HfZrTi2Si8 (Cm, monoclinic) was studied in PET-OMAD-S (machine-learned potential), where its lowest zone-center optical phonon frequency (negative if imaginary) equals 125.0 cm-1.
MgCuO2 (R-3m, rhombohedral) was studied in PBEsol, where its net spin moment equals 0.2 μB per atom.
Within SevenNet-l3i5 (machine-learned potential), Al4P2AsSb (Pmm2, orthorhombic) (+1% uniaxial strain parallel to [010]) is found to have a lowest zone-center optical phonon frequency (negative if imaginary) of 76.74 cm-1.
Within PBEsol, Ga4PAs2Sb (Cm) (remark: doubtful) is found to have an elastic-constant Debye temperature T_D of 320.2 K.
Ta3WS8 (Imm2, orthorhombic) (+2.4% isotropic strain within the (010) plane) was studied in PBE+D3(BJ), where its ΔE vs. the undeformed cell equals 17.00 meV per atom and its mean in-plane normal stress in the tension-positive convention equals 6.072 GPa.
Within PBE, TaSTe (F-43m, cubic) is found to have a density ρ of 7.521 g/cm^3, an average nearest-neighbor distance ⟨d_NN⟩ of 2.595 angstrom, an a of 10.64 angstrom and an average Ta-site bond length (3 nearest neighbors) of 2.429 angstrom.
Within PBE+D3(BJ), InS (Fm-3m) is found to have a volume per atom of 22 Å^3/atom. Measurements on InS (Pnnm) find a volume of 23.29 Å³/atom (diffraction).
Within HSE06@PBE, Zr3N4 (Fd-3m) is found to have a theoretical band gap E_g of 1.8 eV. As measured, Zr3N4 (cubic (c-Zr3N4), I-43d) has a band gap of 1.6 eV.
Within PBE, Al4P3As (P-4m2) is found to have a density ρ of 2.663 g/cm^3, an average nearest-neighbor distance ⟨d_NN⟩ of 2.400 angstrom, an a of 3.933 angstrom, a cell parameter along the c axis of 11.12 angstrom and an average Al-site bond length (4 nearest neighbors) of 2.408 angstrom.
Sr2ScTaO6 (C2/c, monoclinic) (+1.5% (001) biaxial strain, out-of-plane dimension fixed) was studied in PBEsol, where its lowest zone-center optical phonon frequency (negative if imaginary) equals -57.35 cm-1.
Within PBEsol, InGa2AlAs4 (Pm, monoclinic) (+2.4% uniaxial strain parallel to [010]) is found to have an a of 5.690 angstrom, a cell length b of 4.177 angstrom, a cell parameter along the c axis of 8.175 angstrom, a density ρ of 4.965 g/cm^3, an average nearest-neighbor distance ⟨d_NN⟩ of 2.476 angstrom and a min. As–1NN distance of 2.444 angstrom.
Within PET-OMat-S (machine-learned potential), HfZr3N4 (P-6m2, hexagonal) (-0.75% isotropic strain within the (0001) plane) is found to have a volume per atom of 12 Å^3/atom.
Within PBEsol+D3, Zn4STe3 (Pmm2) is found to have a formation energy per atom of -0.3 eV atom⁻¹.
Within PBE+D3(BJ), Mo4SSe5Te2 (P3m1, trigonal) (-0.8% isotropic strain within the (0001) plane) is found to have an effective mass of electrons of 0.58 m₀.
Within PBE, MgZn2O3 (Imm2) (-1% uniaxial strain along [010]) is found to have an a of 3.273 angstrom, a cell length b of 9.701 angstrom, a cell parameter along the c axis of 4.637 angstrom, a density ρ of 4.581 g/cm^3, an average nearest-neighbor distance ⟨d_NN⟩ of 1.988 angstrom and a min. Mg–1NN distance of 1.979 angstrom.
Within PBE, ruthenium (Im-3m, cubic) is found to have a mean density of states in a window of roughly ±0.2 eV centred on E_F of 2.013 states/eV per atom and a Fermi velocity averaged over the Fermi surface of 3.594 10⁵ m/s.
Within LDA, SnSiO4 (P-421m) is found to have a formation energy per atom of -2.5 eV atom⁻¹.
BaCaNb2O6 (P4/mmm) was studied in optB88-vdW (remark: doubtful), where its mean density of states in a window of roughly ±0.2 eV centred on E_F equals 0.251 states/eV per atom.
Within PBE+D3(BJ), TaMoS4 (P-3m1, trigonal) is found to have a formation energy per atom of -1.1 eV atom⁻¹.
Cd2HgTe3 (P3m1, trigonal) was studied in PET-MAD-S 1.6 (machine-learned potential), where its K_0 equals 38 GPa.
tantalum phosphide (Fm-3m, cubic) was studied in SevenNet-l3i5 (machine-learned potential), where its volume per atom equals 16 Å^3/atom.
Within PBEsol, HfSi (Cmmm) (on the lattice of TiSi) is found to have a Fermi velocity averaged over the Fermi surface of 7.078 10⁵ m/s.
Within PBE, NaAgSe (Pnma, orthorhombic) (pressurized to 8 GPa) is found to have a volume per atom of 19 Å^3/atom.
A nanosheet of tungsten diselenide (biaxial strain ε_∥ = +1%) was studied in GFN1-xTB (tight binding) (remark: without LO-TO splitting), where its maximum zone-center phonon frequency (no LO-TO splitting) equals 306 cm-1.